Simulation summary

Calculations on the (131) facet of LiPd2CuH2 in No. 65 with r²SCAN+rVV10 yield a surface energy of 1.18 J/m².
Calculations on the (0001) surface of MgInCl3 in R-3 with r²SCAN+rVV10 yield a semilocal ionisation energy of 5.54 eV and a semilocal electron affinity of 2.53 eV.
Calculations on the MoC/1.9 nm HfO2/0.7 nm SiO2 gate stack with 3 N in the O layer and 4 Ga in the contact atomic layer with LDA yield a threshold voltage of 0.657 V, a log10 of the gate leakage of -6.57 A/cm², an effective work function of 4.86 eV and a work of separation of 5.31 J/m².
Experimentally, Y2Si2O7 (C2/m) has a volume of 12.91 Å³/atom (100 K, diffraction). With DFT (r2SCAN), we obtain for thortveitite-type yttrium disilicate a volume of 13.0 Å³ per atom.
With DFT (r2SCAN), we obtain for HeZr6Nb4Ge6 in No. 162 (NSP calculation) a formation energy of -0.58 eV per atom.
Calculations on K2SrBr3Cl in No. 5 with DFT (r2SCAN) yield a formation energy of -2.24 eV per atom.
With RPBE, we obtain for Pt/Re/Ru(0001) under −2% strain at 220 °C a d-band centre of -3.06 eV, a lowest exchange energy with the second layer of 0.19 eV and a CO adsorption energy of -0.819 eV.
Calculations on lithium antimonate (LiSbO3) in No. 148 with DFT (r2SCAN) yield a density of 5.19 g/cm³, an energy above competing phases of 30 meV/atom and a cohesive energy of 4.35 eV/atom.